Crystal & Space group & Case & Functional & Remark & Result & measured \\
\hline
SnKSb & R3m & - & vdW-DF2 & - & energy of formation -0.45 eV per atom & - \\
Ca6Se3Te2S & C2/m & - & LDA & doubtful & mean electron mass 0.39 electron masses & - \\
B$_3$As$_2$Sb & I$\bar{4}$m2 & +1% biaxial strain in the (001) plane & WC & - & volume 15.2 Å³ per atom & - \\
Pb2CdSnSe4 & R-3m & - & HSE06 & - & calculated smallest direct gap 0.626 eV & - \\
AlIn$_6$N$_7$ & R3m & - & r2SCAN & doubtful: two programs disagree under PBEsol & energy of formation -0.24 eV per atom & - \\
LiIn2SbTe2 & I-4m2 & -1.5% biaxial strain in the (110) plane & PET-OMAD-S (machine-learned potential) & - & volume 32.7 Å³ per atom & - \\
V4In2CO & P-3m1 & - & PBEsol & - & resistivity at 300 K 60.0 μΩ cm & - \\
CaAg3Ga2 & Cmmm & -2% biaxial strain in the (001) plane & r2SCAN & - & lattice constant a 5.195 Å; lattice constant b 9.555 Å; lattice constant c 4.575 Å; density 7.357 g/cm³; mean distance to the nearest neighbour 2.743 Å; shortest distance from Ag to its first shell of neighbours 2.719 Å & - \\
La$_2$AsSe & P4/mmm & - & LDA & without LO-TO splitting & top optical phonon 187 cm⁻¹ & - \\
Al$_2$In$_3$P$_3$Sb$_2$ & Imm2 & - & r2SCAN+D3(BJ) & - & hole mass (harmonic mean over directions) 0.300 m_e & - \\
InGd$_2$La & P4/mmm & - & HSE06 & not the ground state & volume 32.0 Å³ per atom & - \\
B19 PtV & - & +1.6% uniaxial strain along [010], other dimensions held & PBEsol & without LO-TO splitting & top optical phonon 258 cm⁻¹ & - \\
Al$_2$CaO$_4$ & P2$_1$/m & +2.4% uniaxial strain along [100] & PET-OMat-S (machine-learned potential) & - & volume 10.8 Å³ per atom & unstrained Al2CaO4 (P21/c): volume = 12.73 Å³/atom (diffraction) \\
Rb3KI4 & Cmmm & - & r2SCAN & - & mean electron mass 0.35 electron masses & - \\
Sc$_2$N & P6$_3$mc & +2.4% biaxial strain in the (11-20) plane & PET-MAD-S 1.6 (machine-learned potential) & without LO-TO splitting & top optical phonon 440 cm⁻¹ & - \\
TiPSe & Immm & - & PET-OMat-S (machine-learned potential) & - & energy of formation -0.89 eV per atom & - \\
VMoSe3Te & P3m1 & - & rVV10 & - & lowest optical phonon at the zone centre (negative if imaginary) 23.34 cm⁻¹ & - \\
HgCdMg$_2$Se$_4$ & I$\bar{4}$2m & - & MS-PBEl & - & volume 28.2 Å³ per atom & - \\
AuNa$_4$IBrCl & P2/m & - & rMS-RPBEl & - & energy of formation -1.17 eV per atom & - \\
AlTe & P6$_3$/mmc & - & HSE06+D3(BJ) & - & calculated band gap 0.00 eV & - \\
CaGeTe$_2$ & R$\bar{3}$m & at 2 GPa & r2SCAN & - & lowest optical phonon at the zone centre (negative if imaginary) 61.97 cm⁻¹; mean electronic relative permittivity 12.24; long-wavelength refractive index (mean over directions) 3.499 & - \\
Ga$_3$La$_2$C & Imm2 & - & PBEsol & without LO-TO splitting & top optical phonon 505 cm⁻¹ & - \\
AlPt$_2$Fe$_2$ & C2/m & - & PBEsol & - & energy of formation -0.40 eV per atom & - \\
Zr$_2$Hg$_3$Cs$_2$S$_8$ & P$\bar{1}$ & - & r2SCAN & - & hole mass (harmonic mean over directions) 2.378 m_e & - \\